Simulation summary

HfSeTe (space group P3m1) by PBE+D3(BJ) -> mean atomic volume 26.5 Å3/atom
(001)-oriented ordered Rb0.5Li0.5F surface (space group C2/c), 11.6 Å slab by GGA-PBE -> calculated band gap 5.14 eV
AlRh3 (space group P63/mmc), gallium dopant on an aluminum site, 1/6 substitution by r²SCAN -> near-Fermi-level density of states (DOS, window half-width ≈ 0.4 eV) 0.838 states/eV per atom
Si2GeO6 (space group C222) by GGA-PBE -> cell parameter a 5.169 Å, b-axis lattice constant 9.104 Å, length of lattice vector c 5.699 Å, crystal density 2.784 g/cc, mean nearest-neighbor separation 1.638 Å, average distance from Si to its 4 nearest neighbors 1.625 Å
CdPbTe2 (space group R-3m), bismuth dopant on a cadmium site, doped with 14.3% bismuth by GGA-PBE -> cell parameter a 4.509 Å, length of lattice vector c 22.08 Å, doped-site bond distance d_avg, averaged over the 6 nearest neighbours 3.159 Å, change in cell volume per atom 1.446 %
MoSeTe (space group P-6m2) by LDA -> VRH shear modulus G 35.74 GPa, E_Hill 86.29 GPa, C11 164.6 GPa, C12 40.58 GPa
LiBiO3 (space group R-3), neutral Li interstitial, 40-atom cell, from the pure elements by PET-OMat-S (machine-learned potential) -> formation energy -3.02 eV
MoWS2Se2 (space group Cm), free-standing 2D crystal, 1L nanosheet by PBE+D3(BJ) -> CBM depth below vacuum 3.70 eV
PAsO4 (space group Pnma), free-standing 2D crystal, 2-layer-thick film by LDA -> CBM depth below vacuum 4.83 eV
LuYLa2O6 (space group Cm) by HSE06@PBE -> calculated band gap 5.68 eV
chalcopyrite CGSe, zinc dopant on a gallium site, 1/8 substitution by GGA-PBE -> cell parameter a 5.655 Å, length of lattice vector c 11.32 Å, doped-site bond distance d_avg, averaged over the 4 nearest neighbours 2.475 Å, change in cell volume per atom -0.303 %
epsilon-indium(II) selenide (space group P-6m2), free-standing 2D crystal, 2-layer-thick film by HSE06@PBE -> CBM depth below vacuum 4.38 eV; vs experiment: InSe (layered, R3m): electron affinity 4.45 eV (few layers)
CrSBr (space group Pmmn) by LDA -> maximum spin magnetic moment on a single atom 3.138 μ_B; vs experiment: ordered moment 3.09 μB (for Cr, at 1.8 K, by neutron diffraction, on a powder)
(111)-oriented dicesium tin hexaiodide double perovskite surface, 13.3 Å slab by HSE03 -> calculated lowest direct bandgap 0.893 eV
WHfS4 (space group Pmma) by PBE+D3(BJ) -> mean atomic volume 19.2 Å3/atom
(11-20)-oriented GaInPSb surface (space group R3m), 6.3 Å slab by GGA-PBEsol -> mean nearest-neighbor separation 2.502 Å, film thickness (nucleus to nucleus) 5.168 Å, closest atom–atom distance 2.370 Å